Simulation summary

| crystal | space group | system | theory | result | experiment |
|---|---|---|---|---|---|
| AlSn | #166 | - | DFT (PBE) | D(E) averaged from about 0.2 eV below to about 0.2 eV above E$_F$ 0.489 states/eV per atom; ⟨v$_F$⟩ 13.67 10⁵ m/s; energy per atom referenced to the C2/m structure 51.67 meV per atom | - |
| MoFeB | #189 | - | revPBE | D(E) averaged from about 0.2 eV below to about 0.2 eV above E$_F$ 0.479 states/eV per atom; spin polarization near E$_F$ 15.86 %; largest local magnetic moment (spin contribution) 1.159 μB | - |
| SiO$_2$ | #182 | ε$_{biax}$ = +1.2% in the (0001) plane | Tersoff (force field) | volume 16.8 Å^3/atom | unstrained SiO2 (P3221): volume = 12.56 Å³/atom (diffraction) |
| Sr$_2$TiNbO$_6$ | #123 | at the lattice parameters of Sr$_2$ZrNbO$_6$ | RPBE | D(E) averaged from about 0.2 eV below to about 0.2 eV above E$_F$ 0.256 states/eV per atom | - |